First-principles data

At the GGA-PBE level, Ga3PAs2 [I-4m2] (using the Al3PAs2 cell parameters) (remark: doubtful) shows an average electronic part of the relative permittivity of 14.23 and a long-wavelength index of refraction (isotropic average) of 3.773. According to GGA-PBEsol, NiSi2 [Fm-3m] (+3.6% uniaxial strain along [001]) (remark: without LO-TO splitting) has a highest optical phonon frequency at Γ of 342 cm⁻¹. At the PET-MAD-S 1.6 (machine-learned potential) level, Ta8CN7 [Pm] (under uniaxial strain of +1.5% in the [100] direction) shows an E(ε) − E(0) of 2.443 meV/atom and a uniaxial tensile stress (negative in compression) of 4.023 GPa. At the PET-OMat-S (machine-learned potential) level, MnFeCoIn [F-43m] shows a softest optical mode frequency at q = 0 (negative if unstable) of 160.1 cm⁻¹. At the HSEsol level, LiFeS2O8 [C2/m] shows a magnetization M of 0.42 μB/atom. According to r²SCAN, gamma′-TiCo3 (remark: doubtful; without LO-TO splitting) has a highest optical phonon frequency at Γ of 303 cm⁻¹. According to MACE-MPA-0 (machine-learned potential), Ruddlesden-Popper Ba2SnO4 [I4/mmm] ((110) plane strained biaxially by +1.5%) has a cell volume per atom of 17.4 A^3/atom. When unstrained Ba2SnO4 (I4/mmm) is measured, the volume is 16.17 Å³/atom (diffraction). According to GGA-PBEsol, Zr4Ni4GeSi3 [Pm] has an electronic density of states near the Fermi level (within about 0.4 eV) of 0.486 states/eV per atom. At the GGA-PBEsol level, a sheet of ZrSSe (remark: doubtful) shows a CBM depth below vacuum of 5.67 eV. According to GGA-PBE, Pd4Pt2Si3 [Amm2] (using the Pd4Ni2Si3 cell parameters) has an electronic density of states near the Fermi level (within about 0.2 eV) of 0.172 states/eV per atom. At the GGA-PBEsol level, cubic SrVO3 (remark: doubtful) shows a highest spin moment of any atom of 0.254 μB. According to GFN1-xTB (tight binding), Ge4PbC3 [P3m1] (using the Ge4SnC3 cell parameters) has a calculated band gap of 0.00 eV. According to LDA, TiSnS3Se [P3m1] has a cell volume per atom of 20.3 A^3/atom. According to GGA-PBEsol, Fe2IrPt3Ni2 [Pmmm] has a calculated density of 15.93 g/cm^3, a mean nearest-neighbor separation of 2.612 Å, a lattice parameter a of 3.790 Å, a b of 3.829 Å, a lattice constant c of 7.232 Å and an average Ir-site bond length (12 nearest neighbors) of 2.639 Å. At the GGA-PBEsol level, ordered Ta0.5Nb0.5Al3 [C2/m] shows a ΔH_f of -0.38 eV per atom. According to GGA-PBEsol, CrTiSiN [R3m] ((0001) plane strained biaxially by -1%) has a magnetization M of 0.15 μB/atom. According to GGA-PBE, Pd2NiGa [Pmm2] has an electronic density of states near the Fermi level (within about 0.2 eV) of 0.717 states/eV per atom and an avg. Fermi velocity v_F of 2.805 10⁵ m/s. At the LDA level, SnPtSe4 [P-3m1] (under uniaxial strain of +1% in the [11-20] direction) shows a calculated band gap of 0.00 eV. At the AM05 level, LiAl5S8 [F-43m] shows a polycrystalline Poisson's ratio ν (Hill average) of 0.283, an aggregate compressional wave velocity V_P of 7.036 km/s, a S-wave velocity of the polycrystalline material of 3.871 km/s and a Debye temperature (elastic) of 490.1 K. At the LDA level, ordered Ga0.5Al1.5O3 [R3] (under biaxial strain of +1.5% in the (0001) plane, other dimensions fixed) shows an E(ε) − E(0) of 7.530 meV/atom and a ⟨σ_∥⟩ (tension positive) of 9.067 GPa. At the GGA-PBEsol level, HFeO2 [Cmcm] (relaxed from Cmcm) shows an electronic density of states near the Fermi level (within about 0.2 eV) of 0.644 states/eV per atom, a spin polarisation near the Fermi level of -16.96 %, a highest spin moment of any atom of 3.265 μB and a total energy with respect to the Pnma structure of 93.10 meV/atom. Experiment gives HFeO2 (Pnma) an ordered moment of 3.8 μB (powder, for Fe, quoted from Bocquet and Kennedy). At the PBE+U level, K2CoAs2O7 [P-421m] shows a highest spin moment of any atom of 2.710 μB. At the r²SCAN level, TaW5N6 [P3m1] (using the TaNb5N6 cell parameters) shows a mean nearest-neighbor separation of 1.978 Å and an average W-site bond length (4 nearest neighbors) of 2.072 Å. At the SevenNet-l3i5 (machine-learned potential) level, antifluorite Li2S [Fm-3m] (under biaxial strain of +3.6% in the (110) plane, other dimensions fixed) shows an E(ε) − E(0) of 11.08 meV/atom and a ⟨σ_∥⟩ (tension positive) of 2.877 GPa.